GGA-PBEsol run on CeB₃C₃ [R3m, rhombohedral] finished: ΔEf = -0.1 eV/atom
GGA-PBEsol run on InAlN2 [P3m1] finished: theoretical minimum direct band gap = 0.633 eV [lab value: Al0.5In0.5N (alloy, wurtzite, P63mc): optical gap = 2.56 eV (film, sputtered on sapphire, degenerate n-type 10^20-10^21 cm-3, Burstein-Moss shifted)]
GGA-PBE run on ordered HgSe₀.₅Te₀.₅ [P3m1, trigonal] finished: ΔEf = -0.2 eV/atom
GGA-PBEsol run on monoclinic BaBiO3 [C2/m] finished: DOS near EF (about ±0.2 eV) = 0.040 states/eV per atom
SevenNet-0 (machine-learned potential) run on PdCo2Si6 [P-3m1] finished: polycrystalline shear modulus in the Voigt-Reuss-Hill approximation = 20.16 GPa, Hill-averaged Young's modulus = 58.03 GPa, elastic stiffness coefficient c11 = 175.4 GPa, elastic stiffness coefficient c12 = 141.8 GPa, elastic stiffness coefficient c13 = 150.4 GPa, elastic stiffness coefficient c33 = 216.8 GPa
PBE+D3(BJ) run on w-BN [P6₃mc, hexagonal], biaxially strained by +0.75% in the (0001) plane (remark: without LO-TO splitting) finished: top zone-centre optical mode = 1113 1/cm [lab value: unstrained BN (hexagonal, AA' stacking, P63/mmc): highest zone-centre phonon = 1366 cm⁻¹ (Raman spectroscopy)]
GGA-PBE run on PdNiCo₂Sn₄ [P3̄m1, trigonal] finished: DOS near EF (about ±0.2 eV) = 0.593 states/eV per atom
GGA-PBE run on NbHfP [Pnma, orthorhombic] finished: DOS near EF (about ±0.4 eV) = 0.543 states/eV per atom